Simulation summary

formula; space group; theory; remark; result; measured
BaMn₂O₁₄Si₄Sr₂; C2, #5; PBEsol+DMFT at 600 K, paramagnetic; -; "largest single-axis instantaneous local moment from dynamical mean-field theory 4.00 μ_B; largest screened local moment along one axis from paramagnetic DMFT 3.92 μ_B; PM-phase electronic gap within DMFT 2.5 eV"; -
B₂CuO₄; P1̄, #2; r²SCAN+DMFT at 600 K, paramagnetic; -; "largest single-axis instantaneous local moment from dynamical mean-field theory 0.95 μ_B; largest screened local moment along one axis from paramagnetic DMFT 0.90 μ_B; PM-phase electronic gap within DMFT 4.4 eV"; B2CuO4 (I-42d): optical gap 4.0 eV (roughly, the edge of charge-transfer absorption, at an unstated temperature)
CaF₆Mn₂; C2/c, #15; r²SCAN+DMFT at 600 K, paramagnetic; -; "largest single-axis instantaneous local moment from dynamical mean-field theory 4.93 μ_B; largest screened local moment along one axis from paramagnetic DMFT 4.92 μ_B"; -
B₂CoO₄; P1, #1; PBEsol+DMFT at 600 K, paramagnetic; -; "largest single-axis instantaneous local moment from dynamical mean-field theory 2.93 μ_B; largest screened local moment along one axis from paramagnetic DMFT 2.91 μ_B; PM-phase electronic gap within DMFT 5.0 eV"; -
CaFeO₂; R3̄m, #166; PBEsol+DMFT at 600 K, paramagnetic; -; "largest single-axis instantaneous local moment from dynamical mean-field theory 3.89 μ_B; largest screened local moment along one axis from paramagnetic DMFT 3.87 μ_B; PM-phase electronic gap within DMFT 3.4 eV"; -
Ni₂O₄Si olivine; -; PBEsol+DMFT at 600 K, paramagnetic; -; "largest single-axis instantaneous local moment from dynamical mean-field theory 1.92 μ_B; largest screened local moment along one axis from paramagnetic DMFT 1.90 μ_B; PM-phase electronic gap within DMFT 5.2 eV"; -
NbO₆RuSr₂; P2₁/c, #14; r²SCAN+DMFT at 600 K, paramagnetic; -; "largest single-axis instantaneous local moment from dynamical mean-field theory 1.36 μ_B; largest screened local moment along one axis from paramagnetic DMFT 0.86 μ_B"; -
Cr₂HoO₅; P1̄, #2; PBEsol+DMFT at 600 K, paramagnetic; "4f moments left out; 4f levels left out"; "largest single-axis instantaneous local moment from dynamical mean-field theory 3.07 μ_B; largest screened local moment along one axis from paramagnetic DMFT 2.90 μ_B; PM-phase electronic gap within DMFT 0.9 eV"; -